Simulation summary

Within AM05, trigonal copper aluminium ditelluride (P3m1, trigonal) (under biaxial strain of -2% in the (0001) plane) is found to have a ΔE vs. the undeformed cell of 7.747 meV/atom and a mean in-plane stress (negative in compression) of -2.300 GPa.
Within revPBE, Al3PAsSb (Imm2) is found to have a computed VBM–CBM gap of 1.16 eV.
tetragonal AgCo2Ni (I4/mmm, tetragonal) was studied in EAM (force field), where its lowest zone-centre optic mode frequency (negative when imaginary) equals 138.7 cm⁻¹.
Within SevenNet-0 (machine-learned potential), tetragonal InYAl2N4 (P-42m, tetragonal) is found to have a lowest zone-centre optic mode frequency (negative when imaginary) of 134.8 cm⁻¹.
A nanosheet of MnOBr was studied in DFT-HSE06, where its maximum spin magnetic moment on a single atom equals 3.961 μ_B.
Within DFT-PBEsol, orthorhombic InGa3As4 (Amm2, orthorhombic) (under biaxial strain of +3% in the (001) plane) (remark: without LO-TO splitting) is found to have a maximum zone-center phonon frequency (no LO-TO splitting) of 239 cm⁻¹.
Within DFT-PBE, C15 MgZn2 (Fd-3m, cubic) (relaxed from Fd-3m) is found to have a formation energy of -0.13 eV atom⁻¹. Experimentally, MgZn2 (P63/mmc) has a formation enthalpy of -32.7 kJ/mol (298 K, tin solution calorimetry).
monoclinic Ta3WSi2 (C2, monoclinic) was studied in DFT-r2SCAN, where its shortest W–neighbor distance in the first coordination shell equals 2.562 Å and its distance from W to its farthest first-shell neighbor equals 3.309 Å.
tetragonal Hg2SSe (P-4m2, tetragonal) (+0.5% uniaxial deformation along [001]) was studied in DFT-PBEsol, where its lattice parameter a equals 4.244 Å, its lattice parameter c equals 6.051 Å, its density equals 7.804 g cm⁻³, its mean NN distance equals 2.585 Å, its shortest Se–neighbor distance in the first coordination shell equals 2.650 Å and its distance from Se to its farthest first-shell neighbor equals 2.650 Å.
BiVS4 (P-6m2) (+2.4% uniaxial strain along [11-20], other dimensions held) was studied in DFT (LDA), where its DOS within ~0.2 eV of EF equals 0.812 states/eV per atom, its spin polarization around the Fermi energy equals -28.41 % and its maximum spin magnetic moment on a single atom equals 0.632 μ_B.
A nanosheet of BiSb3Te6 was studied in DFT-PBEsol, where its effective mass of electrons equals 0.09 m₀.
Within DFT (LDA), rhombohedral Cd4MnS5 (R3m, rhombohedral) (under biaxial strain of -2% in the (0001) plane) is found to have a net spin moment of 0.50 Bohr magnetons per atom.
Within HSE06@PBE, a sheet of Pt3SeS5 (+0.75% biaxial strain in its plane) is found to have a computed VBM–CBM gap of 2.49 eV.
cubic NbPt3 (Pm-3m, cubic) was studied in DFT-PBEsol, where its lowest zone-centre optic mode frequency (negative when imaginary) equals 107.3 cm⁻¹.
Within DFT-PBE, rhombohedral PtNi6 (R-3m, rhombohedral) (ferromagnetic) is found to have a formation energy of 0.03 eV atom⁻¹.
Within DFT-PBE, orthorhombic Pt3Cd3Sn2 (Pmm2, orthorhombic) (under biaxial strain of +2% in the (001) plane) is found to have a distance from Pt to its farthest first-shell neighbor of 3.100 Å.
B2 CoAl (Pm-3m) (on the lattice of CoFe) was studied in PW91, where its net spin moment equals 0.00 Bohr magnetons per atom.
monoclinic HfPtSe2Te2 (P2/m, monoclinic) was studied in rev-vdW-DF2, where its DOS within ~0.2 eV of EF equals 0.311 states/eV per atom.
Within EAM (force field), monoclinic Ti2CuAl3 (Cm, monoclinic) (under biaxial strain of -1.5% in the (010) plane) is found to have an average volume per atom of 16.1 Å³ per atom.
Within DFT-PBEsol, hexagonal ZrRuSi (P-62m, hexagonal) is found to have an average volume per atom of 15.6 Å³ per atom. Experiment gives it a volume of 15.78 Å³/atom (diffraction).
rhombohedral MgHgCu3S5 (R3m, rhombohedral) was studied in PET-OMat-S (machine-learned potential), where its bulk modulus K equals 67 GPa.
Within MACE-MPA-0+D3(BJ) (machine-learned potential), anatase-type tin(IV) oxide (remark: without LO-TO splitting) is found to have a maximum zone-center phonon frequency (no LO-TO splitting) of 646 cm⁻¹. When SnO2 (rutile (cassiterite), P42/mnm) is measured, the highest zone-centre phonon is 773 cm⁻¹ (Raman).
cubic KTlCr2F6 (Fm-3m, cubic) (under biaxial strain of +3% in the (001) plane) was studied in MACE-MPA-0 (machine-learned potential) (remark: doubtful: this method may have relaxed the cell to another structure than the given one), where its ΔE vs. the undeformed cell equals -18.35 meV/atom and its mean in-plane stress (negative in compression) equals 0.035 GPa.
A nanosheet of molybdenum(IV) selenide (uniaxial strain εyy = +1%, y in-plane and ⊥ shortest lattice vector) was studied in DFT-PBE, where its ΔE vs. the undeformed cell equals 0.998 meV/atom and its σ2D (uniaxial, tensile positive) equals 0.987 N/m.
Within DFT-r2SCAN, orthorhombic TiNbO4 (Pca21, orthorhombic) is found to have a net spin moment of 0.16 Bohr magnetons per atom.
orthorhombic strontium zirconium trioxide (Imma, orthorhombic) (shear strain of +2.4% between the [010] and [001] directions) was studied in rigid-ion Morse (force field), where its ΔE vs. the undeformed cell equals 1.766 meV/atom and its shear stress σs equals 1.669 GPa.
Within PBE+D3(BJ), trigonal GeSSe (P-3m1, trigonal) (under biaxial strain of -0.75% in the (0001) plane) is found to have a DOS within ~0.2 eV of EF of 0.207 states/eV per atom, a ΔE vs. the undeformed cell of 1.385 meV/atom and a mean in-plane stress (negative in compression) of -1.272 GPa.
body-centered cubic elemental magnesium was studied in LDA (VWN), where its DOS within ~0.2 eV of EF equals 0.434 states/eV per atom and its mean Fermi velocity ⟨vF⟩ equals 11.50 10⁵ m/s.
monoclinic Ge8SSe4Te3 (Pm, monoclinic) (+1.5% uniaxial deformation along [010]) was studied in rev-vdW-DF2, where its average volume per atom equals 25.1 Å³ per atom.
Within PBE+D3(BJ), SiSe2 (Ibam) (-3.6% uniaxial strain along [001]) is found to have a distance from Se to its farthest first-shell neighbor of 2.289 Å and a mean lateral strain ε_lat of 0.513 %.
Within TASK, orthorhombic CdPb3S2Te2 (Cmm2, orthorhombic) is found to have a computed VBM–CBM gap of 0.30 eV.
Within SevenNet-l3i5 (machine-learned potential), rhombohedral InAlAsBi (R3m, rhombohedral) is found to have an average volume per atom of 31.9 Å³ per atom.